First-principles data

MACE-MPA-0+D3(BJ) (machine-learned potential) gives InGa5Sb6 in P3m1 a volume per atom of 30 Å3/atom. r2SCAN+rVV10 predicts that Re2GaC in R3m has a volume per atom of 12 Å3/atom. SevenNet-0 (machine-learned potential) predicts that tetragonal BaAu2GaGe in I-4m2 ((110) biaxial strain, ε = -0.75%) has a volume per atom of 24 Å3/atom. PET-OMAD-S (machine-learned potential) gives ZnCd2Se3 in P3m1 (-2% uniaxial strain along [0001]) a volume per atom of 26 Å3/atom. HSE06 gives cubic potassium tantalate (KTaO3) in Pm-3m a volume per atom of 13 Å3/atom. Measurements on it find a volume of 12.69 Å³/atom (298 K, diffraction). PBEsol gives HfZrW4 in F-43m a volume per atom of 18 Å3/atom. PET-MAD-S 1.6 (machine-learned potential) predicts that orthorhombic ordered In0.2Ga0.2Al0.6Sb in Imm2 has a volume per atom of 30 Å3/atom. PET-MAD-S 1.6+D3(BJ) (machine-learned potential) predicts that monoclinic SnPtS2Se2 in C2/m (-0.8% uniaxial strain parallel to [001]) has a volume per atom of 23 Å3/atom. PBEsol predicts that tetragonal Rb2AuI in P4/mmm has a volume per atom of 37 Å3/atom. PET-MAD-S 1.6 (machine-learned potential) gives monoclinic Ba2CN2BrI in Cm a volume per atom of 29 Å3/atom. vdW-DF-C09 gives rhombohedral SrAg in R-3m a volume per atom of 34 Å3/atom. As measured, SrAg (Pnma) has a volume of 31.59 Å³/atom (diffraction). r²SCAN predicts that Sc3GaN in Pm-3m has a volume per atom of 17 Å3/atom. LAK gives Hf2GeN in P63/mmc (+1.2% biaxial strain in the (0001) plane) a volume per atom of 16 Å3/atom. LDA gives tetragonal LaPdP in I41md a volume per atom of 20 Å3/atom. PET-OMAD-S (machine-learned potential) gives Hf4Au4InGa3 in P-43m a volume per atom of 20 Å3/atom. PET-OMAD-S (machine-learned potential) gives Al2AsSb in Pmn21 (at 4.5 GPa) a volume per atom of 24 Å3/atom.